{"compound": "Co2MoGa", "space_group": "Fm-3m", "method": "r2SCAN", "largest atomic moment [μB]": 1.33, "magnetisation [T]": 0.69, "size of the spin polarisation at Fermi level [%]": 97, "lead of parallel spins over the best other order [meV per magnetic atom]": 115}
{"compound": "manganese monoxide", "space_group": "Pm", "measured": "MnO (Fm-3m): ordered moment = 4.79 μB (for Mn)", "method": "r²SCAN+U", "largest atomic moment [μB]": 4.12, "magnetisation [T]": 0.00, "lead of parallel spins over the best other order [meV per magnetic atom]": -136}
{"compound": "Fe7 O9", "space_group": "C2/m", "method": "r²SCAN+U", "largest atomic moment [μB]": 3.89, "magnetisation [T]": 0.00, "lead of parallel spins over the best other order [meV per magnetic atom]": -88}
{"compound": "Ba2CrOsO6", "space_group": "P-6m2", "method": "HSE06", "largest atomic moment [μB]": 2.34, "magnetisation [T]": 0.00}
{"compound": "Mg3 Ni1 O4", "space_group": "Pm-3m", "method": "r2SCAN", "largest atomic moment [μB]": 1.55, "magnetisation [T]": 0.00, "lead of parallel spins over the best other order [meV per magnetic atom]": -211}
{"compound": "Gd3CuO6", "space_group": "Cmc21", "method": "r2SCAN", "largest atomic moment [μB]": 6.86, "magnetisation [T]": 1.61, "lead of parallel spins over the best other order [meV per magnetic atom]": -24}
{"compound": "Ca3 Ir4 Sb4", "space_group": "I-43m", "method": "r2SCAN", "largest atomic moment [μB]": 0.32, "magnetisation [T]": 0.09, "size of the spin polarisation at Fermi level [%]": 83, "lead of parallel spins over the best other order [meV per magnetic atom]": 9}
{"compound": "Bi2 Rh1 U2", "space_group": "Pn-3m", "method": "r²SCAN+D4", "largest atomic moment [μB]": 2.35, "magnetisation [T]": 0.39, "size of the spin polarisation at Fermi level [%]": 56, "lead of parallel spins over the best other order [meV per magnetic atom]": 32}
{"compound": "Ba2 Cu2 La1 O7 Tl1", "space_group": "Pmm2", "method": "r2SCAN", "largest atomic moment [μB]": 0.49, "magnetisation [T]": 0.00, "lead of parallel spins over the best other order [meV per magnetic atom]": -56}
{"compound": "MnCrF5", "space_group": "C2/c", "method": "r2SCAN", "largest atomic moment [μB]": 4.12, "magnetisation [T]": 0.00, "lead of parallel spins over the best other order [meV per magnetic atom]": -2}
{"compound": "GdMn3V4O12", "space_group": "Im-3", "method": "r²SCAN+U", "largest atomic moment [μB]": 6.90, "magnetisation [T]": 0.73}
{"compound": "chromium diiodide", "space_group": "P-31c", "measured": "CrI2 (Cmc21): ordered moment = 2.95 μB (for Cr, 8 K, time-of-flight neutron powder diffraction)", "method": "r²SCAN+rVV10", "largest atomic moment [μB]": 3.82, "magnetisation [T]": 0.49, "size of the spin polarisation at Fermi level [%]": 100, "lead of parallel spins over the best other order [meV per magnetic atom]": 16}
{"compound": "Co1 O3 Rb2", "space_group": "Cmcm", "method": "HSE06", "largest atomic moment [μB]": 2.97, "magnetisation [T]": 0.00, "lead of parallel spins over the best other order [meV per magnetic atom]": -253}
{"compound": "Ba2 Fe1 P2", "space_group": "Ibam", "method": "r2SCAN", "remark": "the magnetic order is undecided", "largest atomic moment [μB]": 3.13, "magnetisation [T]": 0.00, "size of the spin polarisation at Fermi level [%]": 0.0, "lead of parallel spins over the best other order [meV per magnetic atom]": -2}
{"compound": "Ba1 Cu1 Fe1 S3", "space_group": "Ama2", "method": "r2SCAN", "largest atomic moment [μB]": 3.03, "magnetisation [T]": 0.00}
{"compound": "Rb2LiMoCl6", "space_group": "R3", "method": "r²SCAN+U+rVV10", "remark": "the magnetic order is undecided", "largest atomic moment [μB]": 2.12, "magnetisation [T]": 0.05, "lead of parallel spins over the best other order [meV per magnetic atom]": -46}
{"compound": "Ce1 Pd1 Sn1", "space_group": "Pnma", "method": "r2SCAN", "largest atomic moment [μB]": 0.97, "magnetisation [T]": 0.00, "size of the spin polarisation at Fermi level [%]": 0.0, "lead of parallel spins over the best other order [meV per magnetic atom]": -5}
{"compound": "Sr2CrOsO6", "space_group": "R-3", "measured": "ordered moment = 2.03 μB (for Cr, 2 K, neutron powder diffraction), saturation moment per atom = 0.022 μB (polycrystal, 4.5 K, vibrating-sample magnetometry up to 35 T)", "method": "r2SCAN", "largest atomic moment [μB]": 2.21, "magnetisation [T]": 0.00, "lead of parallel spins over the best other order [meV per magnetic atom]": -270}
{"compound": "Co1 F4 Fe2 O2", "space_group": "P4₂/mnm", "method": "r²SCAN+U", "largest atomic moment [μB]": 3.92, "magnetisation [T]": 0.00, "lead of parallel spins over the best other order [meV per magnetic atom]": -91}
{"compound": "O9 P2 Si1 V1", "space_group": "P4/ncc", "method": "r²SCAN+U", "remark": "the magnetic order is undecided", "largest atomic moment [μB]": 0.73, "magnetisation [T]": 0.00, "lead of parallel spins over the best other order [meV per magnetic atom]": 0.0}
{"compound": "Cu1 Fe2 Na1 Se4", "space_group": "Cm", "method": "r2SCAN", "largest atomic moment [μB]": 3.41, "magnetisation [T]": 0.00, "lead of parallel spins over the best other order [meV per magnetic atom]": -397.3}
{"compound": "Fe3 Ni1 P4", "space_group": "Pm", "method": "r2SCAN", "largest atomic moment [μB]": 1.34, "magnetisation [T]": 0.20, "size of the spin polarisation at Fermi level [%]": 30, "lead of parallel spins over the best other order [meV per magnetic atom]": -12}
{"compound": "YFeGa4", "space_group": "Pmma", "method": "r2SCAN", "largest atomic moment [μB]": 1.72, "magnetisation [T]": 0.00, "size of the spin polarisation at Fermi level [%]": 0.0, "lead of parallel spins over the best other order [meV per magnetic atom]": -71}
{"compound": "F3 Na1 Ti1", "space_group": "Fddd", "method": "r²SCAN+U", "largest atomic moment [μB]": 1.39, "magnetisation [T]": 0.00, "lead of parallel spins over the best other order [meV per magnetic atom]": -25}